DFT results

Calculations on PbSnSe2 (P21/m, monoclinic) with r²SCAN+rVV10 yield a density of 7.279 g/cm³, an average nearest-neighbor distance of 2.770 Å, a lattice parameter a of 6.256 Å, a lattice parameter b of 4.310 Å, a lattice parameter c of 8.597 Å and an angle β between the conventional lattice vectors a and c of 107.7 degrees. As measured, NbAs (I41md) has a density of 7.93 g/cm³ (tetragonal) and a = 3.453, c = 11.672 Å. Calculations on NbAs (I41md, tetragonal) with DFT-r2SCAN yield a density of 7.933 g/cm³, an average nearest-neighbor distance of 2.623 Å, a lattice parameter a of 3.457 Å, a lattice parameter c of 11.76 Å and an average distance from the Nb site to its 6 nearest neighbors of 2.627 Å. Calculations on Rb2ZnCl2Br2 (I4/mmm, tetragonal) with DFT-PBEsol yield a density of 3.765 g/cm³, an average nearest-neighbor distance of 2.757 Å, a lattice parameter a of 5.001 Å, a lattice parameter c of 16.47 Å and an average distance from the Zn site to its 6 nearest neighbors of 2.517 Å. Measurements on unstrained Mn4N (Pm-3m) find a density of 6.76 g/cm³ (X-ray). With DFT-PBEsol, we obtain for Mn4N (Pm-3m) (+1.5% biaxial strain in the (110) plane) (remark: doubtful) a density of 7.570 g/cm³, an average nearest-neighbor distance of 2.002 Å, a d_min(Mn–first shell) of 1.851 Å, a maximum first-shell bond length around manganese of 2.648 Å and a strain along the (110) plane normal of -0.861 %. Calculations on Sn2GeS6 (R-3) with r²SCAN+rVV10 yield a density of 4.232 g/cm³, an average nearest-neighbor distance of 2.459 Å, a lattice parameter a of 6.201 Å, a lattice parameter c of 17.76 Å and an average distance from the S site to its 3 nearest neighbors of 2.518 Å. Calculations on Co7Rh (I4/mmm) with DFT-r2SCAN yield a density of 9.325 g/cm³, an average nearest-neighbor distance of 2.434 Å, a lattice parameter a of 3.996 Å, a lattice parameter c of 11.49 Å and an average distance from the Rh site to its 14 nearest neighbors of 2.651 Å. Calculations on WSI4 (P-1, triclinic) with r²SCAN+D3(BJ) yield a density of 5.772 g/cm³, an average nearest-neighbor distance of 2.499 Å, a lattice parameter a of 7.142 Å, a lattice parameter b of 7.494 Å, a lattice parameter c of 8.499 Å and a mean first-shell distance ⟨R⟩ for the I site of 2.707 Å. With DFT-r2SCAN, we obtain for RhGa (P213, cubic) (-2% biaxial strain in the (001) plane) a density of 10.41 g/cm³, an average nearest-neighbor distance of 2.487 Å, a d_min(Ga–first shell) of 2.487 Å, a maximum first-shell bond length around gallium of 3.018 Å and a strain along the (001) plane normal of 2.076 %. In the lab, MgS (Fm-3m) shows a density of 2.68 g/cm³ (pycnometry). With DFT-r2SCAN, we obtain for MgS (R3m) a density of 2.063 g/cm³, an average nearest-neighbor distance of 2.450 Å, a lattice parameter a of 4.019 Å, a lattice parameter c of 29.20 Å and an average distance from the Mg site to its 4 nearest neighbors of 2.452 Å. Calculations on B3Al4As6P (Imm2, orthorhombic) with DFT-r2SCAN yield a density of 4.003 g/cm³, an average nearest-neighbor distance of 2.253 Å, a lattice parameter a of 3.678 Å, a lattice parameter b of 3.688 Å, a lattice parameter c of 37.96 Å and an average distance from the P site to its 2 nearest neighbors of 2.123 Å. Calculations on SrCaPb2Te4 (Cmmm) with DFT-HSE06 yield a density of 6.273 g/cm³ and an average nearest-neighbor distance of 3.237 Å. With DFT-r2SCAN, we obtain for Ta2W3Sn (Cmmm, orthorhombic) a density of 16.59 g/cm³, an average nearest-neighbor distance of 2.803 Å, a lattice parameter a of 4.501 Å, a lattice parameter b of 13.61 Å, a lattice parameter c of 3.373 Å and an average distance from the Ta site to its 14 nearest neighbors of 3.005 Å. Calculations on GaAl3P3Bi (R3m, rhombohedral) with DFT-HSE06 yield a density of 4.097 g/cm³, an average nearest-neighbor distance of 2.436 Å, a lattice parameter a of 8.041 Å, a lattice parameter c of 9.827 Å and an average distance from the Bi site to its 4 nearest neighbors of 2.613 Å. With DFT-PBEsol, we obtain for Ru3Cu2Co7 (P3m1, trigonal) a density of 10.19 g/cm³, an average nearest-neighbor distance of 2.469 Å, a lattice parameter a of 2.562 Å, a lattice parameter c of 24.15 Å and an average distance from the Cu site to its 12 nearest neighbors of 2.539 Å. With r²SCAN+rVV10, we obtain for C10H14O4Pt (P-1, triclinic) (at 3 GPa) a density of 2.886 g/cm³, an average nearest-neighbor distance of 1.171 Å, a d_min(C–first shell) of 1.080 Å, a maximum first-shell bond length around carbon of 1.491 Å and a relative change in volume ΔV/V_0 of -13.32 %. When Sm2BiO2 (I4/mmm) is measured, a = 3.953 Å (powder). Calculations on Sm2BiO2 (I4/mmm) with DFT-PBEsol yield a density of 8.553 g/cm³, an average nearest-neighbor distance of 2.526 Å, a lattice parameter a of 3.905 Å, a lattice parameter c of 13.79 Å and an average distance from the Sm site to its 4 nearest neighbors of 2.257 Å.